Computed values

HSE06 gives HfP2O7 (Pnnm) a computed Eg^dir of 6.79 eV, a computed band gap with SOC of 6.75 eV and a computed minimum direct band gap with spin-orbit coupling of 6.75 eV.

HSE06 predicts that C18H20N8NiO2 (P-1) has a computed Eg^dir of 3.73 eV and a computed band gap with SOC of 3.59 eV.

HSE06 gives Li1 O12 P4 Yb1 (C2/c) a computed Eg^dir of 4.95 eV.

HSE06 predicts that Ca4Si2O7F2 (P21/c) has a computed Eg^dir of 6.55 eV and a computed band gap with SOC of 6.45 eV.

HSE06 gives C8H8Br2O2 (P21/c) a computed Eg^dir of 4.08 eV and a computed band gap with SOC of 4.08 eV.

HSE06 gives Bi1 O6 Sb1 Sn1 (P312) a computed Eg^dir of 3.88 eV, a computed band gap with SOC of 3.02 eV and a computed minimum direct band gap with spin-orbit coupling of 3.22 eV. Experimentally, Bi1 O6 Sb1 Sn1 (cubic pyrochlore, Fd-3m) has a band gap of 2.83 eV (powder, UV-vis diffuse reflectance).

r²SCAN+rVV10 predicts that RbPaSeS2 (P4/mmm) has a computed Eg^dir of 1.29 eV and a computed band gap with SOC of 0.97 eV.

HSE06 gives the lithium magnesium neptunium oxide LiMg2NpO6 (R3) a computed Eg^dir of 3.05 eV, a computed band gap with SOC of 2.74 eV and a computed minimum direct band gap with spin-orbit coupling of 2.76 eV.

HSE06 predicts that Eu2 I1 P1 (R-3m) has a computed Eg^dir of 0.88 eV.

HSE06 predicts that Br1 H1 Pa1 Se1 (R3m) has a computed Eg^dir of 2.23 eV.

HSE06 predicts that the yttrium indium chloride Y2InCl7 (Pnma) has a computed Eg^dir of 4.84 eV and a computed band gap with SOC of 4.69 eV.

HSE06 gives O6 Te1 Y2 (P21/c) a computed Eg^dir of 5.46 eV, a computed band gap with SOC of 5.47 eV and a computed minimum direct band gap with spin-orbit coupling of 5.47 eV.

HSE06 gives SrYOsO6 (P-31c) a computed Eg^dir of 0.73 eV.

HSE06 predicts that olivine-type Ca2SiSe4 has a computed Eg^dir of 3.46 eV and a computed band gap with SOC of 3.44 eV.

HSE06 gives Br1 Cl6 Re1 (C2/c) a computed Eg^dir of 1.24 eV.

HSE06 predicts that double perovskite Ca2ScTaO6 has a computed Eg^dir of 5.46 eV, a computed band gap with SOC of 5.40 eV and a computed minimum direct band gap with spin-orbit coupling of 5.40 eV.

HSE06 predicts that the barium strontium sulfide Ba3SrS4 (P4/mmm) has a computed Eg^dir of 3.12 eV and a computed band gap with SOC of 3.07 eV.

HSE06 gives the barium cerium oxide Ba2CeO4 (I4/mmm) a computed Eg^dir of 4.45 eV, a computed band gap with SOC of 4.12 eV and a computed minimum direct band gap with spin-orbit coupling of 4.29 eV.

HSE06 gives Sr3Sb2 (Pnma) a computed Eg^dir of 1.43 eV, a computed band gap with SOC of 1.28 eV and a computed minimum direct band gap with spin-orbit coupling of 1.36 eV.

HSE06 gives the cesium copper nickel fluoride Cs2Cu2NiF6 (C2/m) a computed Eg^dir of 3.30 eV.

r²SCAN+U predicts that the cesium strontium titanium fluoride CsSrTiF6 (Imma) has a computed Eg^dir of 2.00 eV.

r2SCAN gives TlRu(SO4)2 (R-3) a computed Eg^dir of 1.03 eV and a computed band gap with SOC of 0.96 eV.

HSE06 gives Rb2LiVS4 (Fddd) a computed Eg^dir of 2.58 eV and a computed band gap with SOC of 2.58 eV.

HSE06 predicts that the cesium beryllium sulfide Cs2Be2S3 (C2/c) has a computed Eg^dir of 4.49 eV and a computed band gap with SOC of 4.39 eV.

r²SCAN+rVV10 predicts that the cesium bismuth manganese sulfide Cs2Bi2MnS5 (Pnma) has a computed Eg^dir of 1.83 eV and a computed band gap with SOC of 1.25 eV.

GW (G0W0@r²SCAN) gives the strontium oxide SrO3 (Aea2) a computed Eg^dir of 5.84 eV, a renormalisation factor Z at the valence-band maximum of 0.78, a Z_CBM of 0.82, a computed band gap with SOC of 5.84 eV and a computed minimum direct band gap with spin-orbit coupling of 5.84 eV.

HSE06 gives F8 Ge2 V1 (P-1) a computed Eg^dir of 2.60 eV.

HSE06 gives Br1 Cl2 Rb1 Sr1 (P4/mbm) a computed Eg^dir of 6.02 eV and a computed band gap with SOC of 5.95 eV.

HSE06 predicts that the sodium lithium calcium chloride NaLiCa2Cl6 (R3) has a computed Eg^dir of 7.16 eV and a computed band gap with SOC of 7.14 eV.

HSE06 gives C12H38B4N2O6 (P-1) a computed Eg^dir of 7.22 eV and a computed band gap with SOC of 7.19 eV.

HSE06 predicts that the titanium sulfide TiS3 (P21/m) has a computed Eg^dir of 1.11 eV and a computed band gap with SOC of 1.07 eV. In the lab, it shows a band gap of 0.9 eV (77 K, photocurrent spectroscopy) and a band gap of 1.0 eV.

r²SCAN+U predicts that the thallium lead uranium bromide Tl2PbUBr8 (P-1) has a computed Eg^dir of 1.67 eV and a computed band gap with SOC of 1.48 eV.